DFT results

At the SevenNet-l3i5 (machine-learned potential) level, SnPb<sub>5</sub>S<sub>4</sub>Se<sub>2</sub> (P-3m1, #164) (+2.4% biaxial strain in the (11-20) plane) shows a mean atomic volume of 28.5 Å³/atom.
According to DFT (PBEsol), SiC (silicon carbide) (Pmm2, #25) has a mean atomic volume of 10.8 Å³/atom. Measurements on SiC (27-layer polytype, R3m) find a volume of 10.34 Å³/atom (diffraction).
At the MACE-MPA-0 (machine-learned potential) level, NbTaC<sub>2</sub> (Pmmn, #59) shows a G<sub>Hill</sub> of 198.1 GPa, a Young's modulus E in the Hill approximation of 501.2 GPa, a Hill-averaged Poisson ratio of 0.265, an aggregate compressional wave velocity V<sub>P</sub> of 7.532 km s⁻¹, a polycrystalline transverse sound velocity of 4.260 km s⁻¹ and a θ<sub>D</sub>^el of 628.0 K.
According to MACE-MPA-0 (machine-learned potential), TaNb3AsBi3 (Pmm2) (+2.4% uniaxial strain along [010]) has an energy relative to the unstrained structure of 2.101 meV/atom and a σ<sub>uniaxial</sub> (tensile > 0) of 1.276 GPa.
At the AM05 level, ZnSr<sub>2</sub>O<sub>2</sub>Br<sub>2</sub> (C2/m, #12) shows a computed E<sub>g</sub>^dir of 3.851 eV.
According to r2SCAN meta-GGA, AuLiH<sub>2</sub> (R-3m, #166) has a lattice parameter a of 3.205 Å, a unit-cell parameter c of 14.30 Å, a ρ<sub>calc</sub> of 8.064 g/cm3, a mean nearest-neighbour (NN) spacing of 1.731 Å, a shortest H–X distance (X in the first shell) of 1.644 Å and a maximum first-shell bond length around hydrogen of 1.644 Å.
According to MVS, PdLaSb (F-43m, #216) (on the lattice of ErPdSb) has a computed band-gap energy of 0.38 eV.
At the HSE06 hybrid DFT level, Ba2GeO4 (I4/mmm) shows a lowest optical phonon frequency at Γ (imaginary shown as negative) of 102.4 cm^-1.
At the vdW-DF-cx level, Al<sub>3</sub>PdTi<sub>2</sub> (R-3m, #166) shows a DOS within ~0.2 eV of E<sub>F</sub> of 0.906 states/eV per atom, a spin polarisation in the vicinity of the Fermi level of -11.95 % and a largest single-site spin moment (m<sub>max</sub>) of 0.540 Bohr magnetons.
According to HSE06 hybrid DFT, Al<sub>3</sub>GaN<sub>3</sub>P (Amm2, #38) has an electron effective mass m* of 0.27 m0.
At the rVV10 level, SnPtMo2S8 (P-6m2) shows a mean atomic volume of 20.1 Å³/atom.
At the PBEsol+D3 level, zinc-blende MgSe (F-43m) (+0.75% biaxial strain in the (111) plane) shows a lowest optical phonon frequency at Γ (imaginary shown as negative) of 284.4 cm^-1.
According to AM05, V<sub>2</sub>InYO<sub>8</sub> (I-4, #82) (remark: doubtful) has an electron effective mass m* of 2.16 m0.
At the DD-RSH-CAM+SOC level, Sr<sub>2</sub>OTe (P4/nmm, #129) (on the lattice of Ba2OTe) shows a computed band-gap energy of 3.35 eV.
According to r2SCAN meta-GGA, Al<sub>2</sub>InN<sub>3</sub> (P3m1, #156) has a lattice parameter a of 3.227 Å, a unit-cell parameter c of 8.024 Å, a ρ<sub>calc</sub> of 4.838 g/cm3, a mean nearest-neighbour (NN) spacing of 1.918 Å, a shortest Al–X distance (X in the first shell) of 1.853 Å and a maximum first-shell bond length around aluminum of 1.958 Å.
According to evGW0@r2SCAN, Al<sub>2</sub>GaN<sub>3</sub> (Cmc2<sub>1</sub>, #36) (on the lattice of InAl2N3) has a computed E<sub>g</sub>^dir of 4.408 eV. Experimentally, Al2GaN3 (alloy, P63mc) has a band gap of 4.87 eV (film, optical transmittance and reflectance).